Computed values

Within HISS, chalcopyrite silver aluminum sulfide (structure relaxed at the r²SCAN level) is found to have a calculated bandgap of 3.74 eV. As measured, it has a band gap of 3.19 eV (the energy of the direct band-edge exciton, at 300 K, by thermoreflectance spectroscopy, on a single crystal). Within DD-r²SCANH with r²SCAN's spin-orbit coupling, PdK₂Se₁₀ (space group Pbam) (geometry optimized at the r²SCAN+rVV10 level) is found to have a calculated bandgap of 1.78 eV.